First-principles data

DFT (r2SCAN) run on Li3BaFeN3 (R-3) finished: volume = 12.9 Å³ per atom
r²SCAN+rVV10 run on cesium potassium silver antimonide (Cs₃K₂AgSb₂) (No. 166) finished: volume = 40.5 Å³ per atom
r²SCAN+U+rVV10 run on Co₂TeO₃Br₂ (No. 56) finished: volume = 19.9 Å³ per atom
DFT (r2SCAN) run on hafnium vanadium nitride (HfVN) (No. 129) finished: volume = 12.4 Å³ per atom
r²SCAN+rVV10 run on yttrium iron boride (Y₂FeB) (No. 160) finished: volume = 20.3 Å³ per atom
r²SCAN+rVV10 run on C₃₀H₃₀O₄ (No. 2) finished: volume = 8.6 Å³ per atom
r²SCAN+U run on CsFePO₄·6H₂O (No. 44) finished: volume = 10.2 Å³ per atom
DFT (r2SCAN) run on LaAcH6 (R-3m) finished: volume = 11.6 Å³ per atom
r²SCAN+rVV10 run on cesium tetrabromomercurate (No. 62) finished: volume = 39.2 Å³ per atom [experiment: volume = 40.61 Å³/atom (295 K, diffraction)]
DFT (r2SCAN) run on Pt3Cu4Au2 (C2/m) finished: volume = 14.2 Å³ per atom
DFT (r2SCAN) run on Ni₁₂ZnGa₃ intermetallic (No. 123) finished: volume = 11.1 Å³ per atom
DFT (r2SCAN) run on Ti₃MnCo₄ intermetallic (No. 166) finished: volume = 12.9 Å³ per atom